Calculated properties

Compound & Space group & System & observed & Theory & Remark & Result \\
\hline
Ba2SrCdTe4 & P2/m, no. 10 & - & - & PET-OMat-S (machine-learned potential) & - & ΔEf -1.3 eV per atom \\
Ag4Al3 & I4mm, no. 107 & (001)-plane biaxial strain: -1.2% & - & GGA-PBEsol & - & calculated E_gap 0.0 eV \\
Ni3AuN & Pm-3m & - & - & SevenNet-0 (machine-learned potential) & - & Debye temperature (elastic) 292.2 K \\
AgNi2AlTe4 & I-42m, no. 121 & - & - & MS-PBEl & - & density of states N(E) averaged over approximately EF ± 0.2 eV 0.658 states/eV per atom \\
AgAlGeO4 & I-4, no. 82 & I-4-ordered, unlike-pair fraction 33% & - & HSE12s & - & calculated E_gap 2.7 eV \\
CaO2 & I41/amd, no. 141 & - & - & AM05 & doubtful: it includes the strain energy of another functional's geometry & energy per atom referenced to the I4/mmm structure 640.6 meV per atom \\
LiAgC2 & P-6m2, no. 187 & biaxially strained by +3% in the (0001) plane, cell otherwise fixed & - & HSE & - & CBM effective mass 0.37 m₀ \\
rutile WO2 & P42/mnm & - & WO2 (P21/c): volume 11.09 Å³/atom (diffraction) & OFR2 & - & mean atomic volume 11 Å³/atom \\
Ca2BiI & R-3m, no. 166 & - & - & GGA-PBEsol & - & Debye temperature (elastic) 174.7 K \\
CrCo2 & Cm, no. 8 & P = 12 GPa & - & GGA-PBEsol & - & magnetic moment 0.1 μ_B/atom \\
PdCd2 & C2/m & - & - & MACE-MPA-0 (machine-learned potential) & - & mean atomic volume 19 Å³/atom \\
TaWMo2S8 & P3m1, no. 156 & - & - & GGA-PBEsol & - & density of states N(E) averaged over approximately EF ± 0.4 eV 0.180 states/eV per atom \\
HfSn4S4Se6 & P3m1, no. 156 & (0001)-plane biaxial strain: -1% & - & DFT-LDA & - & ΔE vs. the undeformed cell 2.258 meV per atom; mean in-plane stress σ∥ (positive = tensile) -1.451 GPa \\
C6H4BClF3AsO2 & C2/c, no. 15 & - & - & r2SCAN+D3(BJ) & - & average of the 2 shortest interatomic distances from the As site 1.847 Å \\
Ni2SnSb & P-6m2, no. 187 & (11-20)-plane biaxial strain: +0.75% & - & LAK & - & mean atomic volume 18 Å³/atom \\
PbSiC2 & Pmm2, no. 25 & - & - & optB88-vdW & doubtful: it includes the strain energy of another functional's geometry & ΔEf 0.9 eV per atom \\
Y2Ni4AlGe3 & P-4m2, no. 115 & - & - & r2SCAN+rVV10 & - & density of states N(E) averaged over approximately EF ± 0.2 eV 0.583 states/eV per atom \\
ordered CaIn0.8Al0.2 & P4/mmm, no. 123 & lattice parameters set to Ca5Mg4Al values & - & r²SCAN & - & density of states N(E) averaged over approximately EF ± 0.2 eV 0.439 states/eV per atom; isotropic shear modulus μ (Hill approximation) 19.00 GPa; Young's modulus (Voigt–Reuss–Hill average) 46.16 GPa; stiffness matrix element C11 38.76 GPa; stiffness matrix element C12 21.31 GPa; stiffness matrix element C13 21.22 GPa \\
Pt3Al4 & R-3m, no. 166 & lattice parameters set to Rh3Al4 values & - & MS-PBEl & - & calculated E_gap 0.0 eV \\
W2ReSSe5 & Cm & -1.5% biaxial strain in the (001) plane & - & r2SCAN+D3(BJ) & - & mean atomic volume 20 Å³/atom \\
Sr2Au3AlSi4 & P-4m2, no. 115 & - & - & GGA-PBEsol & - & ΔEf -0.5 eV per atom \\
Hf2Mn3Ni & R-3m, no. 166 & - & - & PET-OMat-S (machine-learned potential) & - & ΔEf -0.3 eV per atom \\
Ba2AuSe2Br & R-3m, no. 166 & - & - & r²SCAN & - & mean atomic volume 39 Å³/atom \\
C5H9I4Hg2NO2 & P1, no. 1 & - & - & DFT-LDA & - & calculated direct band gap 2.415 eV \\
Nb2Ru5Ir & Pmmm, no. 47 & - & - & DFT-LDA & doubtful: it includes the strain energy of another functional's geometry & ΔEf -0.2 eV per atom \\
B2SbAs & Cm, no. 8 & Cm-ordered, unlike-pair fraction 50% & - & evGW0@PBEsol & - & calculated E_gap 1.2 eV \\
C24H12B2N4S4 & P-1, no. 2 & P = 2 GPa & - & DFT-LDA & without LO-TO splitting & highest-frequency Γ mode without LO–TO splitting 3176 cm⁻¹ \\
Ti5N4 & I4/m, no. 87 & - & - & GGA-PBEsol & - & calculated E_gap 0.0 eV \\
Ti2Ag5 & I4/mmm & - & - & PET-OMat-S (machine-learned potential) & - & K0 91 GPa \\
Pd2NiSi2 & P3m1, no. 156 & - & - & GGA-PBEsol & - & mean atomic volume 15 Å³/atom \\
A15 Nb3Pt & Pm-3n & -2% biaxial strain in the (110) plane & unstrained Nb3Pt (Pm-3n): density 11.5 g/cm³ & r²SCAN & - & density 11.62 g/cc; mean NN distance 2.635 Å; shortest Pt–neighbor distance in the first coordination shell 2.846 Å; maximum first-shell Pt–neighbour separation r_max 2.923 Å; (110) out-of-plane strain 1.983 % \\
C2H7N3O2 & P-1, no. 2 & - & - & DFT-LDA & - & CBM effective mass 2.98 m₀ \\